- Ti5TeS3 (space group Cm, monoclinic): DFT (LDA) (remark: doubtful: it includes the strain energy of another functional's geometry) formation energy -1.33 eV per atom
- Cd2TiO4 (space group P4322, tetragonal), keeping the Zn2TiO4 lattice: DFT-HSE06 calculated smallest direct gap 3.734 eV
- C10H4Br2N4S4 (space group P21/c, monoclinic): HSE06+D3(BJ) calculated band gap 1.83 eV
- Ir2Ni (space group P-3m1, trigonal), biaxially strained by -0.75% in the (11-20) plane: MACE-MPA-0 (machine-learned potential) energy relative to the unstrained cell 2.783 meV/atom, mean in-plane stress, positive in tension -4.462 GPa
- Dy2O3 (space group P-3m1): DFT-PBEsol volume 13.2 Å³ per atom; vs experiment: Dy2O3 (Ia-3): volume = 15.01 Å³/atom (diffraction)
- SrIn (space group Pm-3m, cubic): MS1 formation energy -0.47 eV per atom
- stannite-type Cu2CdSnTe4, uniaxial strain ∥ [110]: +1%: DFT-HSE06 calculated band gap 0.65 eV
- NiAu4 (space group Immm, orthorhombic), keeping the PdAu4 lattice: DFT-r2SCAN density of states within about 0.2 eV of the Fermi level 0.607 states/eV per atom
- Nb3Mo3GaGe (space group R3, rhombohedral): DFT-PBEsol lowest optical phonon at the zone centre (negative if imaginary) 134.9 cm⁻¹
- RuRh8 (space group I4/mmm, tetragonal): PET-OMAD-S (machine-learned potential) shear modulus (Hill average) 183.6 GPa, Young's modulus (Hill average) 452.1 GPa, elastic constant C11 541.0 GPa, elastic constant C12 122.5 GPa, elastic constant C13 177.9 GPa, elastic constant C33 484.2 GPa
- WSi (space group P213, cubic): revTPSS volume 14.3 Å³ per atom
- CsLiHgF6 (space group P-31c, trigonal): DFT (LDA) (remark: doubtful: it includes the strain energy of another functional's geometry) formation energy -2.01 eV per atom
- Sn3Ge12Pb (space group P3m1, trigonal), uniaxial strain ∥ [11-20]: +1%: DFT-r2SCAN calculated band gap 0.00 eV
- NaAlAsH (space group P63mc): RPA@r²SCAN (remark: doubtful: it includes the strain energy of another functional's geometry) formation energy -0.58 eV per atom
- TiInCl6 (space group R-3, rhombohedral): DFT-HSE06 density of states within about 0.2 eV of the Fermi level 0.234 states/eV per atom, shear modulus (Hill average) 18.07 GPa, Young's modulus (Hill average) 42.08 GPa, elastic constant C11 38.75 GPa, elastic constant C12 1.79 GPa, elastic constant C13 15.68 GPa
- C6H2Cl2N2O (space group P212121, orthorhombic): r²SCAN+rVV10 electron effective mass 4.40 electron masses
- CaN6 (space group Fddd, orthorhombic), biaxially strained by -3.6% in the (100) plane: DFT-HSE06 (remark: doubtful) hole mass (harmonic mean over directions) 3.224 m_e
- CaAg2SnS4 (space group I-42m): DFT-PBEsol (remark: doubtful) hole mass (harmonic mean over directions) 0.714 m_e
- KLiCrO4 (space group I-4, tetragonal), biaxially strained by +1% in the (001) plane: HSE03 (remark: doubtful) hole mass (harmonic mean over directions) 5.948 m_e
- VMo2TaSe8 (space group P3m1, trigonal), uniaxial strain ∥ [11-20]: +0.75%: r²SCAN+rVV10 magnetic moment 0.14 μB per atom
- Y3GaSe2 (space group C2/m): PET-OMat-S (machine-learned potential) volume 24.8 Å³ per atom
- ScZnBi (space group I4/mmm, tetragonal): DFT-r2SCAN volume 23.4 Å³ per atom
- NaMgAsI6 (space group P312): DFT-PBEsol formation energy -0.90 eV per atom
- WMo2Si2C5 (space group P3m1, trigonal): DFT-PBEsol density of states within about 0.2 eV of the Fermi level 0.537 states/eV per atom